[PBEsol] Mn₂SbCd (space group #187): density of states within about 0.2 eV of the Fermi level = 0.891 states/eV per atom, mean Fermi velocity = 3.145 10⁵ m/s, spin polarisation near the Fermi level = -41.52 %, largest spin moment on one atom = 3.513 μB
[PBE] CuAu-ordered Ga₀.₅Al₀.₅N (space group #115), +3% strain applied along the [001] axis: volume = 11.3 Å³ per atom
[CHGNet 0.3.0 (machine-learned potential)] AlBAs2 (space group P3m1): volume = 18.1 Å³ per atom
[PBE] CuBiSeO (space group #129), -1.6% strain applied along the [100] axis (remark: doubtful): mean transverse strain = 0.680 %
[PBEsol] Ga₂NAs (space group #115), +2.25% [100]/[001] shear strain: energy relative to the unstrained cell = 1.770 meV/atom, shear stress = 1.547 GPa
[PBE] rock-salt HfN (space group Fm-3m): volume = 11.7 Å³ per atom; vs experiment: volume 11.53 Å³/atom (diffraction)
[LAK] BiLi₃Se₃ (space group #161): electron effective mass = 0.52 electron masses
[PBEsol] MoHf₂N₃ (space group #164), in the Ti₂MoN₃ lattice: density of states within about 0.2 eV of the Fermi level = 0.331 states/eV per atom
[PBEsol] Te₂Ta₂S₉ (space group #43): density = 4.903 g/cm³, mean distance to the nearest neighbour = 2.347 Å, lattice constant a = 8.801 Å, lattice constant b = 33.11 Å, lattice constant c = 8.420 Å, mean distance from the S site to its first shell of neighbours = 2.414 Å
[PET-OMat-S (machine-learned potential)] Ni₈CO (space group #123): volume = 11.1 Å³ per atom
[PBE+D3(BJ)] WMoS2Se2 (space group P-6m2), +1% biaxial strain in the (0001) plane (remark: doubtful): mean electronic relative permittivity = 13.13
[GW (G0W0 from PBE)] SnTiS₄ (space group #164), +2.4% equibiaxial strain in (0001): theoretical smallest direct gap = 1.345 eV
[MACE-MPA-0 (machine-learned potential)] SrCaO2 (space group Pnma): volume = 16.3 Å³ per atom
[PBE] KNO3 (space group R3m), +3% uniaxial strain along [1-100] (remark: doubtful): lattice constant c = 9.320 Å; vs experiment: unstrained KNO3 (R3m): a = 5.47, c = 8.992 Å (298 K, diffraction)
[PBE] Mo₂W₅ (space group #69), +1.5% equibiaxial strain in (001): longest distance from Mo to its first shell of neighbours = 2.793 Å, strain normal to the (001) plane = -1.230 %
[SevenNet-l3i5 (machine-learned potential)] awaruite (FeNi₃), +1.6% equibiaxial strain in (110): volume = 11.3 Å³ per atom; vs experiment: unstrained FeNi3 (Pm-3m): volume 11.14 Å³/atom (diffraction)
[PBE] BaNCTeCl (space group #11), -2.4% equibiaxial strain in (100): energy relative to the unstrained cell = 3.297 meV/atom, mean in-plane stress, positive in tension = -0.730 GPa
[PET-OMat-S (machine-learned potential)] TiWHf₂O₈ (space group #35), -2.4% strain applied along the [001] axis: volume = 12.0 Å³ per atom
[PBE] HfNbN2 (space group C2/m), +1.2% uniaxial strain along [100]: theoretical band gap = 0.00 eV
[PBEsol] MoO2 (space group Fm-3m), on the lattice of RhO2: mean distance to the nearest neighbour = 2.098 Å, mean distance from the Mo site to its 8 nearest neighbours = 2.098 Å
[r²SCANh+D4] ordered AgGa₀.₅Al₀.₅S₂ (space group #82), +0.8% equibiaxial strain in (001): theoretical band gap = 2.65 eV
[PBEsol] WTiO₅ (space group #31), -0.5% equibiaxial strain in (010): longest distance from W to its first shell of neighbours = 2.114 Å, strain normal to the (010) plane = 0.340 %
[WC] Mg2CdZnO4 (space group P4/mmm), -1.5% biaxial strain in the (100) plane, other dimensions held: energy relative to the unstrained cell = 6.045 meV/atom, mean in-plane stress, positive in tension = -6.070 GPa
[PBE] Si₈C₇Ge (space group #6), -0.5% equibiaxial strain in (001): density of states within about 0.4 eV of the Fermi level = 0.092 states/eV per atom, energy relative to the unstrained cell = 1.020 meV/atom, mean in-plane stress, positive in tension = -2.251 GPa